DFT results

SrRhAs (P213, cubic)
functional: r2SCAN
volume: 23 Å³ per atom

Ti3Pt3Ge2Si (Imm2)
functional: r2SCAN
hole mass (harmonic mean over directions): 0.642 m_e

L10 CoPt
functional: HSE06
density of states within about 0.2 eV of the Fermi level: 0.391 states/eV per atom
spin polarisation near the Fermi level: -44.59 %
largest spin moment on one atom: 2.311 μB
experiment: ordered moment = 1.7 μB (for Co, on a powder)

Hf3ZrS5Te3 (P3m1)
functional: r2SCAN+D3(BJ)
density of states within about 0.4 eV of the Fermi level: 0.222 states/eV per atom

Cr3Au5 (Cmmm, orthorhombic)
functional: r2SCAN
remark: not the ground state
density of states within about 0.2 eV of the Fermi level: 0.456 states/eV per atom
spin polarisation near the Fermi level: 30.20 %
largest spin moment on one atom: 3.928 μB

CsBi2NbSe6 (C2/m)
functional: PBEsol
remark: doubtful
mean electron effective mass: 0.86 electron masses

N (P-1), -0.75% uniaxial strain along [010]
functional: LDA
hole mass (harmonic mean over directions): 4.926 m_e

La3Ru2Sn3 (C2/m, monoclinic)
functional: r2SCAN
lattice constant a: 16.82 Å
lattice constant b: 4.827 Å
lattice constant c: 5.195 Å
density: 7.763 g/cm³
mean distance to the nearest neighbour: 2.839 Å
β of the conventional cell: 98.48 °

GaCoF6 (R-3, rhombohedral)
functional: PET-OMat-S (machine-learned potential)
elastic constant C44: 50.71 GPa
Poisson's ratio (Hill average): 0.117
longitudinal speed of sound in a polycrystal: 4.421 km/s
transverse speed of sound in a polycrystal: 2.911 km/s
elastic Debye temperature: 409.1 K

HfNbCoSi2 (C2/m, monoclinic), -1.5% biaxial strain in the (010) plane
functional: PBEsol
calculated band gap: 0.0 eV

Lu2SnSe (R-3m, rhombohedral)
functional: HISS
bulk modulus: 60 GPa

Li4IrAuIn2 (P-6m2, hexagonal)
functional: vdW-DF-cx
remark: doubtful: it includes the strain energy of another functional's geometry
formation energy: -0.2 eV per atom

UReB3 (P63/mmc, hexagonal), +2.4% uniaxial strain along [11-20], other dimensions held
functional: MACE-MPA-0 (machine-learned potential)
remark: without LO-TO splitting
highest zone-center phonon frequency: 825 cm⁻¹

Fe3Ir8 (C2/m), +3.38% shear strain between [001] and [010]
functional: LDA
density of states within about 0.4 eV of the Fermi level: 1.184 states/eV per atom
spin polarisation near the Fermi level: 0.01 %
largest spin moment on one atom: 1.677 μB

FeRh4ZnCd2 (P4/mmm, tetragonal), on the lattice of FeRh4ZnIn2
functional: rVV10
density of states within about 0.2 eV of the Fermi level: 0.749 states/eV per atom
spin polarisation near the Fermi level: 1.30 %
largest spin moment on one atom: 3.265 μB
magnetocrystalline anisotropy (positive for an easy axis): -0.036 meV/atom
magnetocrystalline anisotropy per volume (positive for an easy axis): -0.373 MJ/m³
orbital moment of the most magnetic element: 0.097 μB

wolframite InTaO4 (P2/c)
functional: SevenNet-l3i5+D3(BJ) (machine-learned potential)
bulk modulus: 167 GPa
experiment: bulk modulus = 179 GPa (wolframite)